Simulation summary

Cu2ScGaO4 (P-3m1) was studied in SevenNet-l3i5 (machine-learned potential), where its elastic constant C44 equals 24.86 GPa. gray antimony (Sb) was studied in DFT-LDA, where its elastic constant C44 equals 39.55 GPa. Experiment gives it a C44 of 39.3 GPa (single crystal, 295 K). Within SevenNet-0 (machine-learned potential), Cd3BN3 (P4/mmm) is found to have an elastic constant C44 of 22.66 GPa. Within DFT (PBEsol), GaAl3As3Bi (R3m) is found to have an elastic constant C44 of 27.99 GPa, a Poisson's ratio (Hill average) of 0.281, a longitudinal speed of sound in a polycrystal of 4.592 km/s, a transverse speed of sound in a polycrystal of 2.534 km/s and an elastic Debye temperature of 287.8 K. fluorite-type CoSi2 (Fm-3m) was studied in DFT (PBEsol), where its elastic constant C44 equals 93.74 GPa. As measured, it has a C44 of 84 GPa (single crystal, 298 K, ultrasonic). Within MACE-MPA-0 (machine-learned potential), CoIrNiSi6 (P3m1) is found to have an elastic constant C44 of 47.03 GPa, a Poisson's ratio (Hill average) of 0.383, a longitudinal speed of sound in a polycrystal of 6.089 km/s, a transverse speed of sound in a polycrystal of 2.654 km/s and an elastic Debye temperature of 370.3 K. face-centered cubic Ag was studied in DFT (PBE), where its elastic constant C44 equals 42.37 GPa. In the lab, Ag (Fm-3m) shows a C44 of 46 GPa (cubic, single crystal, 298 K). In2CO (P3m1) was studied in SevenNet-0 (machine-learned potential), where its elastic constant C44 equals 35.74 GPa, its Poisson's ratio (Hill average) equals 0.349, its longitudinal speed of sound in a polycrystal equals 4.990 km/s, its transverse speed of sound in a polycrystal equals 2.403 km/s and its elastic Debye temperature equals 313.2 K. Within r2SCAN meta-GGA, TiSF2 (P4/mmm) (lattice parameters set to HfSF2 values) is found to have an elastic constant C44 of 35.44 GPa, a longitudinal speed of sound in a polycrystal of 6.516 km/s, a transverse speed of sound in a polycrystal of 4.202 km/s and an elastic Debye temperature of 500.6 K. Within SevenNet-l3i5 (machine-learned potential), Pb2TiNbO6 (P4/mmm) is found to have an elastic constant C44 of 58.21 GPa. CoNiGe4 (P4/nmm) was studied in MACE-MPA-0 (machine-learned potential), where its elastic constant C44 equals 36.32 GPa. Within PET-OMat-S (machine-learned potential), Cu2ZnZrS4 (I-4) is found to have an elastic constant C44 of 26.48 GPa. Within PET-OMat-S (machine-learned potential), NbMoCo6 (P4/mmm) is found to have an elastic constant C44 of 151.2 GPa, a Poisson's ratio (Hill average) of 0.270, a longitudinal speed of sound in a polycrystal of 6.232 km/s, a transverse speed of sound in a polycrystal of 3.498 km/s and an elastic Debye temperature of 509.2 K. Within PET-MAD-S 1.6 (machine-learned potential), Cd3SSeTe (P3m1) is found to have an elastic constant C44 of 13.38 GPa, a Poisson's ratio (Hill average) of 0.349, a longitudinal speed of sound in a polycrystal of 3.523 km/s, a transverse speed of sound in a polycrystal of 1.697 km/s and an elastic Debye temperature of 183.6 K. Sn2C3Si3 (P3m1) was studied in MACE-MPA-0 (machine-learned potential), where its elastic constant C44 equals 23.62 GPa. InPd2BiSb2 (R3m) was studied in PET-OMat-S (machine-learned potential), where its elastic constant C44 equals 16.44 GPa. Ni2Bi3 (P-3m1) was studied in PET-OMat-S (machine-learned potential), where its elastic constant C44 equals 17.91 GPa, its Poisson's ratio (Hill average) equals 0.427, its longitudinal speed of sound in a polycrystal equals 2.628 km/s, its transverse speed of sound in a polycrystal equals 0.940 km/s and its elastic Debye temperature equals 111.7 K. Within MACE-MPA-0 (machine-learned potential), Hf2WC3 (I4/mmm) is found to have an elastic constant C44 of 176.9 GPa. Sr2CuCrO4 (P4/mmm) was studied in PET-OMat-S (machine-learned potential) (remark: not the ground state), where its elastic constant C44 equals 45.58 GPa. Within PET-OMat-S+D3(BJ) (machine-learned potential), HfZrS4 (P3m1) is found to have an elastic constant C44 of 10.46 GPa and a Poisson's ratio (Hill average) of 0.240. Al (Fm-3m) was studied in DFT (PBE), where its elastic constant C44 equals 35.69 GPa. When Al (Fm-3m) is measured, the C44 is 28 GPa (fcc, single crystal, 300 K, literature measurements). Within r2SCAN meta-GGA, SnAs (Fm-3m) (lattice parameters set to SnSb values) is found to have an elastic constant C44 of 25.85 GPa, a Poisson's ratio (Hill average) of 0.128, a longitudinal speed of sound in a polycrystal of 3.179 km/s, a transverse speed of sound in a polycrystal of 2.077 km/s and an elastic Debye temperature of 220.7 K. In2GaBSb4 (R3m) was studied in PET-OMat-S (machine-learned potential), where its elastic constant C44 equals 20.28 GPa, its Poisson's ratio (Hill average) equals 0.302, its Vickers hardness (empirical estimate) equals 3.091 GPa, its longitudinal speed of sound in a polycrystal equals 3.630 km/s, its transverse speed of sound in a polycrystal equals 1.932 km/s and its elastic Debye temperature equals 206.4 K. Ta3Nb (Fm-3m) was studied in DFT (PBEsol), where its elastic constant C44 equals 63.07 GPa, its Poisson's ratio (Hill average) equals 0.362, its longitudinal speed of sound in a polycrystal equals 4.369 km/s, its transverse speed of sound in a polycrystal equals 2.029 km/s and its elastic Debye temperature equals 261.5 K. Measurements on Nb0.25Ta0.75 (alloy, Im-3m) find a Debye temperature of 260 K.